PBEsol run on rock-salt BaO (Fm-3m), at 6 GPa finished: Poisson's ratio (Hill average) = 0.326, longitudinal speed of sound in a polycrystal = 4.929 km/s, transverse speed of sound in a polycrystal = 2.504 km/s, elastic Debye temperature = 311.2 K [experimental value: BaO (Fm-3m) at ambient pressure: Poisson's ratio 0.297 (isotropic average of measured elastic constants); BaO (rock salt, Fm-3m) at ambient pressure: longitudinal speed of sound 4.489 km/s (280 K, adiabatic, Hill average of single-crystal constants, ultrasonic pulse), transverse speed of sound 2.436 km/s (single crystal, 298 K, Hill average from single-crystal constants, ultrasonic pulse), Debye temperature 297 K (296 K, from elastic constants, Hill average of single-crystal constants)]
PBEsol run on antifluorite Rb2Se finished: Poisson's ratio (Hill average) = 0.302, longitudinal speed of sound in a polycrystal = 2.741 km/s, transverse speed of sound in a polycrystal = 1.458 km/s, elastic Debye temperature = 139.8 K
PBEsol run on fcc Pb finished: Poisson's ratio (Hill average) = 0.381, longitudinal speed of sound in a polycrystal = 2.346 km/s, transverse speed of sound in a polycrystal = 1.030 km/s, elastic Debye temperature = 111.3 K [experimental value: Poisson's ratio 0.45 (fcc), longitudinal speed of sound 2160 m/s (293 K), transverse speed of sound 700 m/s (rolled), Debye temperature 88 K (fcc, 298 K)]
PBEsol run on 3C-CSi (F-43m), ε_biax = -3.6% in the (001) plane finished: Poisson's ratio (Hill average) = 0.210, longitudinal speed of sound in a polycrystal = 12.41 km/s, transverse speed of sound in a polycrystal = 7.522 km/s, elastic Debye temperature = 1155 K [experimental value: CSi (3C, F-43m): Poisson's ratio 0.17 (298 K, isotropic aggregate average from single-crystal elastic constants); unstrained CSi (3C, F-43m): Debye temperature 1200 K (quoted as acoustic-phonon Debye temperature, approximate); unstrained CSi (cubic, F-43m): longitudinal speed of sound 11.2 km/s; unstrained CSi (phase not stated): transverse speed of sound 7750 m/s (ceramic, ultrasonic pulse-echo)]
PBEsol run on B2 OsTi (Pm-3m) finished: Poisson's ratio (Hill average) = 0.276, longitudinal speed of sound in a polycrystal = 5.787 km/s, transverse speed of sound in a polycrystal = 3.220 km/s, elastic Debye temperature = 439.5 K
PBEsol run on rock salt ClLi finished: Poisson's ratio (Hill average) = 0.223, longitudinal speed of sound in a polycrystal = 5.572 km/s, transverse speed of sound in a polycrystal = 3.325 km/s, elastic Debye temperature = 433.0 K [experimental value: Poisson's ratio 0.245 (298 K), longitudinal speed of sound 5.26 km/s (298 K), transverse speed of sound 3.046 km/s (rock salt, 295 K, Hill average of measured single-crystal constants, ultrasonic pulse), Debye temperature 422 K (calorimetric, low-temperature limit)]
PBEsol run on cubic Na2S, pressurized to 3 GPa finished: Poisson's ratio (Hill average) = 0.295, longitudinal speed of sound in a polycrystal = 5.785 km/s, transverse speed of sound in a polycrystal = 3.118 km/s, elastic Debye temperature = 374.9 K
PBEsol run on zinc-blende CdSe (F-43m), at 3 GPa finished: Poisson's ratio (Hill average) = 0.405, longitudinal speed of sound in a polycrystal = 3.747 km/s, transverse speed of sound in a polycrystal = 1.495 km/s, elastic Debye temperature = 168.6 K [experimental value: CdSe (P63mc) at ambient pressure: Poisson's ratio 0.37, longitudinal speed of sound 3.86 km/s (300 K), transverse speed of sound 1.59 km/s, Debye temperature 181.7 K (at 0 K)]
LDA run on rock-salt BaS (Fm-3m) finished: Poisson's ratio (Hill average) = 0.271, longitudinal speed of sound in a polycrystal = 4.401 km/s, transverse speed of sound in a polycrystal = 2.466 km/s, elastic Debye temperature = 260.1 K
LDA run on LiNZn (F-43m) finished: Poisson's ratio (Hill average) = 0.207, longitudinal speed of sound in a polycrystal = 7.291 km/s, transverse speed of sound in a polycrystal = 4.431 km/s, elastic Debye temperature = 695.2 K
PBEsol run on AlSb, uniaxially strained by +1.5% along [111] finished: Poisson's ratio (Hill average) = 0.263, longitudinal speed of sound in a polycrystal = 4.641 km/s, transverse speed of sound in a polycrystal = 2.632 km/s, elastic Debye temperature = 282.3 K [experimental value: unstrained AlSb (F-43m): Poisson's ratio 0.268 (isotropic average of measured elastic constants), longitudinal speed of sound 4.91 km/s, transverse speed of sound 2.84 km/s, Debye temperature 292 K (referred to 0 K)]
PBEsol run on NaCl-type CsH finished: Poisson's ratio (Hill average) = 0.204, longitudinal speed of sound in a polycrystal = 2.365 km/s, transverse speed of sound in a polycrystal = 1.441 km/s, elastic Debye temperature = 151.4 K
PBEsol run on perovskite F3KZn (Pm-3m), pressurized to 6 GPa finished: Poisson's ratio (Hill average) = 0.323, longitudinal speed of sound in a polycrystal = 6.237 km/s, transverse speed of sound in a polycrystal = 3.187 km/s, elastic Debye temperature = 457.5 K [experimental value: F3KZn (cubic perovskite, Pm-3m) at ambient pressure: longitudinal speed of sound 5.733 km/s (295 K, isotropic Hill average of measured single-crystal elastic constants, ultrasonic pulse), transverse speed of sound 3.121 km/s (295 K, isotropic Hill average of measured single-crystal elastic constants, ultrasonic pulse); F3KZn (perovskite, Pm-3m) at ambient pressure: Poisson's ratio 0.289 (295 K, Hill average of measured single-crystal constants, ultrasonic pulse), Debye temperature 437.3 K (295 K, from elastic constants, Hill average of measured single-crystal constants, ultrasonic pulse)]
PET-OMAD-S (machine-learned potential) run on zinc blende BSb finished: Poisson's ratio (Hill average) = 0.211, longitudinal speed of sound in a polycrystal = 5.597 km/s, transverse speed of sound in a polycrystal = 3.389 km/s, elastic Debye temperature = 426.9 K
PBEsol run on GaP, ε_biax = +2.4% in the (001) plane finished: Poisson's ratio (Hill average) = 0.224, longitudinal speed of sound in a polycrystal = 5.966 km/s, transverse speed of sound in a polycrystal = 3.560 km/s, elastic Debye temperature = 427.9 K [experimental value: unstrained GaP (F-43m): Poisson's ratio 0.244 (isotropic average of measured elastic constants), longitudinal speed of sound 6.3 km/s, transverse speed of sound 3.75 km/s; unstrained GaP (zincblende, F-43m): Debye temperature 456 K]
PBEsol run on cubic antiperovskite BiCa3N finished: Poisson's ratio (Hill average) = 0.165, longitudinal speed of sound in a polycrystal = 5.035 km/s, transverse speed of sound in a polycrystal = 3.188 km/s, elastic Debye temperature = 368.2 K
PBEsol run on KF (Fm-3m), at 10 GPa finished: Poisson's ratio (Hill average) = 0.368 [experimental value: KF (rock salt, Fm-3m) at ambient pressure: Poisson's ratio 0.27 (298 K, Hill average of single-crystal constants, ultrasonic pulse)]
r2SCAN run on C2VW (Pmm2) finished: Poisson's ratio (Hill average) = 0.258, longitudinal speed of sound in a polycrystal = 7.408 km/s, transverse speed of sound in a polycrystal = 4.234 km/s, elastic Debye temperature = 653.5 K
PBEsol run on TaTiW2 (Cmm2) finished: Poisson's ratio (Hill average) = 0.349, longitudinal speed of sound in a polycrystal = 4.612 km/s, transverse speed of sound in a polycrystal = 2.224 km/s, elastic Debye temperature = 294.0 K
PBEsol run on B2 ClCs finished: Poisson's ratio (Hill average) = 0.255, longitudinal speed of sound in a polycrystal = 2.815 km/s, transverse speed of sound in a polycrystal = 1.614 km/s, elastic Debye temperature = 165.6 K [experimental value: Poisson's ratio 0.266 (ClCs type, 298 K, Hill average from single-crystal constants, ultrasonic pulse), longitudinal speed of sound 2.809 km/s (ClCs type, 298 K, Hill average from single-crystal constants, ultrasonic pulse), transverse speed of sound 1.586 km/s (ClCs type, 298 K, Hill average from single-crystal constants, ultrasonic pulse), Debye temperature 175 K (from measurements near half the Debye temperature)]
PBEsol run on CsBr (Pm-3m), on the lattice of CsCl finished: Poisson's ratio (Hill average) = 0.275, longitudinal speed of sound in a polycrystal = 3.088 km/s, transverse speed of sound in a polycrystal = 1.721 km/s, elastic Debye temperature = 176.9 K [experimental value: unstrained CsBr (CsCl structure, Pm-3m): Debye temperature 149 K (298 K, from elastic constants); unstrained CsBr (CsCl type, Pm-3m): longitudinal speed of sound 2.478 km/s (single crystal, 298 K, Hill average of single-crystal constants, ultrasonic pulse), transverse speed of sound 1.413 km/s (single crystal, 286 K, Hill average of single-crystal constants, ultrasonic pulse); unstrained CsBr (phase not stated): Poisson's ratio 0.256 (polycrystal, 80 K, Hill average computed from single-crystal elastic constants)]
PBEsol run on CsCl-type AuZn finished: Poisson's ratio (Hill average) = 0.418
PBEsol run on CdTe finished: Poisson's ratio (Hill average) = 0.349, longitudinal speed of sound in a polycrystal = 3.232 km/s, transverse speed of sound in a polycrystal = 1.558 km/s, elastic Debye temperature = 160.4 K [experimental value: Poisson's ratio 0.41 (zincblende), longitudinal speed of sound 3.08 km/s, transverse speed of sound 1.7 km/s (zincblende, 300 K), Debye temperature 160 K (cubic)]
PBEsol run on zinc-blende GaAs (F-43m) finished: Poisson's ratio (Hill average) = 0.243, Vickers hardness (empirical estimate) = 6.504 GPa, longitudinal speed of sound in a polycrystal = 4.891 km/s, transverse speed of sound in a polycrystal = 2.852 km/s, elastic Debye temperature = 332.7 K [experimental value: Poisson's ratio 0.29 (sphalerite), Knoop hardness 750 kgf/mm², or 7.35 GPa (50 g load), longitudinal speed of sound 5.24 km/s, transverse speed of sound 3.35 km/s (300 K), Debye temperature 344 K (zincblende, 300 K)]